Calculated properties

With PBEsol, we obtain for Ir₂PtCuAl₈ (space group C222) an a-axis lattice constant of 5.233 angstrom, a lattice constant b of 8.451 angstrom, a lattice parameter c of 8.441 angstrom, a volumetric mass density of 7.641 g/cm3, an average nearest-neighbor distance of 2.580 angstrom and a minimum first-shell distance around Pt of 2.590 angstrom.

With PBEsol, we obtain for CsTlTiF₆ (space group P3m1) (uniaxial strain ε = -1% along [112̄0]) an a-axis lattice constant of 6.022 angstrom, a lattice parameter c of 5.143 angstrom, a volumetric mass density of 5.169 g/cm3, an average nearest-neighbor distance of 2.110 angstrom, a minimum first-shell distance around Tl of 2.813 angstrom and a maximum first-shell bond length around thallium of 3.048 angstrom.

As measured, KNiF3 (Pm-3m) has a = 4.01 Å and a density of 3.99 g/cm³ (perovskite). Calculations on cubic perovskite KNiF3 (space group Pm-3m) with PBE yield an a-axis lattice constant of 4.056 angstrom, a volumetric mass density of 3.853 g/cm3 and an average nearest-neighbor distance of 2.196 angstrom.

With r²SCAN, we obtain for CoWP (space group Pnma) (uniaxial strain ε = +0.5% along [010]) an a-axis lattice constant of 5.744 angstrom, a lattice constant b of 3.747 angstrom, a lattice parameter c of 6.680 angstrom, a volumetric mass density of 12.65 g/cm3, an average nearest-neighbor distance of 2.229 angstrom and a minimum first-shell distance around Co of 2.165 angstrom.

With PBE, we obtain for Ba₂ScTaO₆ (space group P4/mmm) an a-axis lattice constant of 4.131 angstrom, a lattice parameter c of 8.394 angstrom, a volumetric mass density of 6.916 g/cm3, an average nearest-neighbor distance of 2.185 angstrom, a minimum first-shell distance around Sc of 2.065 angstrom and a maximum first-shell bond length around scandium of 2.234 angstrom.

Calculations on PtNi₃Al₄ (space group P4/mmm) with PBEsol yield an a-axis lattice constant of 2.895 angstrom, a lattice parameter c of 11.81 angstrom, a volumetric mass density of 8.034 g/cm3, an average nearest-neighbor distance of 2.506 angstrom, a minimum first-shell distance around Al of 2.486 angstrom and a maximum first-shell bond length around aluminum of 2.895 angstrom.

With PBE, we obtain for NbRu₃O₈ (space group Cmmm) ((100) in-plane biaxial strain of -1%) an a-axis lattice constant of 6.715 angstrom, a lattice constant b of 6.718 angstrom, a lattice parameter c of 5.763 angstrom, a volumetric mass density of 6.695 g/cm3, an average nearest-neighbor distance of 1.964 angstrom and a minimum first-shell distance around O of 1.896 angstrom.

Calculations on Pb₃ZrTi₂O₉ (space group P4mm) ((001) in-plane biaxial strain of +3%) with PBEsol yield an a-axis lattice constant of 4.072 angstrom, a lattice parameter c of 12.09 angstrom, a volumetric mass density of 7.888 g/cm3, an average nearest-neighbor distance of 2.070 angstrom, a minimum first-shell distance around Pb of 2.513 angstrom and a maximum first-shell bond length around lead of 2.903 angstrom.

With PBE+D3(BJ), we obtain for WMo₃S₅Se₃ (space group Cm) ((100) in-plane biaxial strain of +0.8%) an a-axis lattice constant of 25.25 angstrom, a lattice constant b of 3.224 angstrom, a lattice parameter c of 5.580 angstrom, a volumetric mass density of 6.515 g/cm3, an average nearest-neighbor distance of 2.437 angstrom and a minimum first-shell distance around W of 2.403 angstrom.

With PBE, we obtain for ErHfNi₄ (space group P3̄m1) an a-axis lattice constant of 4.948 angstrom and a lattice parameter c of 8.139 angstrom.

With r²SCAN, we obtain for ScBa₂NbO₆ (space group P4/mmm) ((001) in-plane biaxial strain of +0.8%) an a-axis lattice constant of 4.149 angstrom, a lattice parameter c of 8.265 angstrom, a volumetric mass density of 5.935 g/cm3, an average nearest-neighbor distance of 2.181 angstrom, a minimum first-shell distance around Sc of 2.074 angstrom and a maximum first-shell bond length around scandium of 2.200 angstrom.

Calculations on Co3Pt2Cu3 (space group P4mm) with PBEsol yield an a-axis lattice constant of 3.645 angstrom, a lattice parameter c of 7.265 angstrom, a volumetric mass density of 13.04 g/cm3, an average nearest-neighbor distance of 2.518 angstrom, a minimum first-shell distance around Co of 2.435 angstrom and a maximum first-shell bond length around cobalt of 2.674 angstrom.

Experimentally, VOCl (Pmmn) has a = 3.78, b = 3.3, c = 7.91 Å (orthorhombic layered oxyhalide (FeOCl type), on the paper's own axes) and a density of 3.44 g/cm³ (FeOCl type, 298 K, pycnometer). Calculations on VOCl (vanadium(III) oxychloride) (space group Pmmn) with r2SCAN+D3(BJ) yield an a-axis lattice constant of 3.320 angstrom, a lattice constant b of 3.739 angstrom, a lattice parameter c of 7.889 angstrom, a volumetric mass density of 3.472 g/cm3, an average nearest-neighbor distance of 2.094 angstrom and a minimum first-shell distance around V of 1.957 angstrom.

With PBE, we obtain for La₄Y₂O₉ (space group C2/m) ((001) in-plane biaxial strain of +2%) an a-axis lattice constant of 14.18 angstrom, a lattice constant b of 3.939 angstrom, a lattice parameter c of 8.826 angstrom, a volumetric mass density of 6.103 g/cm3, an average nearest-neighbor distance of 2.318 angstrom and a minimum first-shell distance around La of 2.351 angstrom.

With PBE, we obtain for PrFe₄Sb₂ (space group P4₂/mnm) an a-axis lattice constant of 7.910 angstrom and a lattice parameter c of 4.063 angstrom.

With PBE, we obtain for Li₄Au₃Cu₃Ge₂ (space group Cm) ((010) in-plane biaxial strain of +3.6%) an a-axis lattice constant of 8.936 angstrom, a lattice constant b of 5.319 angstrom, a lattice parameter c of 9.480 angstrom, a volumetric mass density of 7.520 g/cm3, an average nearest-neighbor distance of 2.691 angstrom and a minimum first-shell distance around Ge of 2.529 angstrom.